{"formula": "Si5Ge3", "sg": "P-43m", "xc": "PBE0", "theoretical band gap E_g [eV]": 1.78}
{"formula": "rhombohedral ordered In0.2Al0.8P0.4As0.6", "sg": "R3m", "xc": "PET-MAD-S 1.6 (machine-learned potential)", "V/N [Å³ per atom]": 23.0}
{"formula": "monoclinic ordered Ge0.2Si0.8(001) surface", "sg": "C2/m", "case": "8.3 Å thick hydrogen-passivated film", "xc": "PBE", "ionization potential [eV]": 5.04}
{"formula": "Sc2O3", "sg": "C2/m", "case": "(100) surface, 11.3 Å film", "xc": "PBEsol", "electron affinity (EA) [eV]": 2.81}
{"formula": "HfZrO4", "sg": "Cmmm", "xc": "HSE06@PBE", "theoretical smallest direct gap [eV]": 5.593}
{"formula": "rhombohedral Ta3NbC3", "sg": "R3m", "xc": "vdW-DF-C09", "D(E) averaged from about 0.4 eV below to about 0.4 eV above E_F [states/eV per atom]": 0.331}
{"formula": "diamond cubic Si", "sg": "Fd-3m", "case": "Ge substituting for Si, 1 in 32", "xc": "PBEsol", "substitution energy [eV]": 0.03}
{"formula": "trigonal ordered Mg0.5Zn0.5O", "sg": "P3m1", "xc": "PBE", "V/N [Å³ per atom]": 12.2}
{"formula": "Ge3Si3N8", "sg": "P-6", "case": "O substituting for N (next to 3 Ge), 4.17% O", "xc": "PBE", "theoretical widest gap in the density of states around E_F [eV]": 2.801, "theoretical energy gap between occupied and unoccupied states [eV]": 0.000}
{"formula": "monoclinic LiAgCo2O4(010) surface", "sg": "C2/m", "case": "thickness t = 5.7 Å", "xc": "PBE", "ionization potential [eV]": 4.42}
{"formula": "orthorhombic Fe3Ni2(010) surface", "sg": "Fmmm", "case": "thickness t = 5.6 Å", "xc": "PBEsol", "specific surface energy [J m⁻²]": 2.67}
{"formula": "rhombohedral AgAl(11-20) surface", "sg": "R-3m", "case": "thickness t = 5.8 Å", "xc": "PBEsol", "D(E) averaged from about 0.2 eV below to about 0.2 eV above E_F [states/eV per atom]": 0.320}
{"formula": "rhombohedral Ga2S3 (digallium trisulfide)", "sg": "R-3", "xc": "r²SCAN", "V/N [Å³ per atom]": 18.7, "measured": "Ga2S3 (Cc): volume = 21.34 Å³/atom (294 K, diffraction)"}
{"formula": "α-tungsten silicide(101) surface", "case": "thickness t = 11.9 Å", "xc": "PET-OMat-S (machine-learned potential)", "specific surface energy [J m⁻²]": 2.11}
{"formula": "tetragonal CrVO4 (chromium(III) vanadate)", "sg": "I41md", "case": "(110) surface plane, thickness t = 9.1 Å", "xc": "PBE", "specific surface energy [J m⁻²]": 0.51}
{"formula": "orthorhombic osmium diboride", "sg": "Pmmn", "xc": "PET-OMAD-S (machine-learned potential)", "V/N [Å³ per atom]": 9.0, "measured": "volume = 9.14 Å³/atom (diffraction)"}